| Formula | Space group | Case | experiment | Method | Remark | Result |
|---|---|---|---|---|---|---|
| alpha-sodium azide | - | pressure: 6 GPa | - | PBEsol | - | theoretical electronic band gap 4.3 eV |
| B2 VRu | Pm-3m, no. 221 | - | a = 2.99 Å (diffraction) | LDA | - | a 2.951 Å; D_calc 9.823 g/cc; mean nearest-neighbor separation 2.556 Å; shortest Ru–X distance (X in the first shell) 2.556 Å; longest center-to-vertex distance in the Ru coordination polyhedron 2.556 Å |
| ordered Cd0.5Zn0.5O | R3m, no. 160 | +2% [0001] uniaxial strain | - | PBE | without LO-TO splitting | highest optical phonon frequency at Γ 507 cm-1 |
| cubic GeTe | Fm-3m | - | GeTe (R3m): bulk modulus 36.7 GPa (resonant ultrasound spectroscopy at room temperature) | r2SCAN | - | compression modulus 52 GPa |
| cupric chloride (CuCl2) | - | 2D sheet, strained +0.5% along both in-plane axes | - | PBE | - | mean nearest-neighbor separation 2.285 Å; thickness t measured between outermost atomic centres 2.736 Å; shortest Cu–X distance (X in the first shell) 2.285 Å; longest center-to-vertex distance in the Cu coordination polyhedron 2.285 Å |
| lanthanum copper oxysulfide (LaCuOS) | P4/nmm, no. 129 | - | - | AM05 | - | m_h* (harmonic average over directions) 0.766 mₑ |
| NbWTe4 | - | 2D sheet | - | r2SCAN | - | WF 5.0 eV |
| TiWN2 | P-6m2 | - | - | r2SCAN | - | D_calc 10.79 g/cc; mean nearest-neighbor separation 2.145 Å; a 2.878 Å; c 16.72 Å; avg. NN distance at the Ti site (6 neighbors) 2.165 Å |
| L10 CoPt | P4/mmm | no spin | - | LDA | doubtful: it includes the strain energy of another functional's geometry | ΔE vs. the FM-initialized calculation 148.8 meV per Co atom |
| AlB3N2P2 | R3m, no. 160 | pressure: 3 GPa | - | GFN1-xTB (tight binding) | doubtful: the gap is so narrow that the bands may be inverted | m_h* (harmonic average over directions) 0.309 mₑ |
| BaSr2Ru3O9 | P4/mmm, no. 123 | - | - | PBEsol | - | ΔE_f -1.9 eV atom⁻¹ |
| ordered W0.5Mo0.5PCl | P-6m2, no. 187 | - | - | PBE+D3(BJ) | - | ΔE_f 0.0 eV atom⁻¹ |